crystal & symmetry & case & theory & remark & result & experimental value \\
\hline
Mn$_2$Co$_3$ & R-3m, #166 & - & r²SCAN & - & energy of formation -0.2 eV per atom & - \\
HfTi$_3$P$_2$ & I4mm, #107 & - & r²SCAN & - & density of states within about 0.2 eV of the Fermi level 0.502 states/eV per atom; shear modulus (Hill average) 89.19 GPa; Young's modulus (Hill average) 226.1 GPa; elastic constant C11 241.8 GPa; elastic constant C12 132.8 GPa; elastic constant C13 97.04 GPa & - \\
SnGe$_2$S$_3$ & P2$_1$/m, #11 & - & HSE06 & - & computed smallest direct gap 0.852 eV & - \\
CsCl-type CdO & - & at 12 GPa & r2SCAN-L & - & volume 12 Å³ per atom & CdO (Fm-3m) at ambient pressure: volume = 12.95 Å³/atom (diffraction) \\
Mn$_2$HgS$_2$Te & Imm2, #44 & - & PBEsol & not the ground state & volume 25 Å³ per atom & - \\
Sr$_3$GeO$_5$ & P-43m, #215 & - & HSE06 & - & energy of formation -2.6 eV per atom & - \\
Ta$_3$Pd & Cmmm, #65 & - & HSE06 & - & energy of formation -0.2 eV per atom & - \\
Pt$_5$InAl$_4$ & P4/mmm, #123 & - & r2SCAN-L & - & density of states within about 0.2 eV of the Fermi level 0.296 states/eV per atom & - \\
Mg3Cd3S4Se2 & P3m1 & -1.5% biaxial strain in the (0001) plane & r²SCAN & - & mean electron mass 0.22 electron masses & - \\
Ta$_6$CrOsRu$_4$ & Immm, #71 & at 6 GPa & r2SCAN+SOC & - & density of states within about 0.4 eV of the Fermi level 0.797 states/eV per atom & - \\
Cu$_3$SbTe$_4$ & Pmm2, #25 & Amm2 atomic arrangement & HSE06 & - & density of states within about 0.4 eV of the Fermi level 0.315 states/eV per atom & - \\
RbBe$_4$As$_2$P & C2/m, #12 & - & SevenNet-0 (machine-learned potential) & - & volume 17 Å³ per atom & - \\
NbSnPtTe$_6$ & R3, #146 & (0001) biaxial strain, ε$_∥$ = +2%, ε$_⊥$ = 0 & r2SCAN+SOC & - & density of states within about 0.2 eV of the Fermi level 0.421 states/eV per atom & - \\
La$_3$Ir$_7$Pd$_2$ & R-3m, #166 & - & PET-OMat-S (machine-learned potential) & without LO-TO splitting & top optical phonon 218 cm⁻¹ & - \\
PbHgSe$_2$ & Pmc2$_1$, #26 & - & HSE06 & - & volume 34 Å³ per atom & - \\
FeCuGa$_2$ & P4/mmm, #123 & - & SevenNet-0 (machine-learned potential) & - & lowest optical phonon at the zone centre (negative if imaginary) 86.73 cm⁻¹ & - \\